With r²SCAN, we obtain for PbGe₁₂Si₁₁O₄₆(O₂) (P1) a formation energy of -2.22 eV/atom.
Calculations on Hf₂V₂WO₁₂ (Pbcn) with r²SCAN yield a formation energy of -2.93 eV/atom.
Calculations on CsSr₅N₁₀ (Cmmm) with r²SCAN+rVV10 yield a formation energy of -0.65 eV/atom.
Calculations on ThNiGe (P4/nmm) with r²SCAN yield a formation energy of -0.69 eV/atom.
With HSE, we obtain for TlAuTe₂ (Cmcm) a formation energy of -0.17 eV/atom.
Calculations on MnIr₄Ga₃ (Fd3̄m) with r²SCAN yield a formation energy of -0.49 eV/atom.
With HSE, we obtain for wurtzite-derived BeSiN₂ a formation energy of -1.31 eV/atom.
Calculations on C15 ZrMo₂ (Fd3̄m) with r²SCAN yield a formation energy of -0.13 eV/atom. In experiments on ZrMo2 (Fd-3m), the formation enthalpy is -0.06011 eV/atom (powder, high-temperature direct synthesis calorimetry).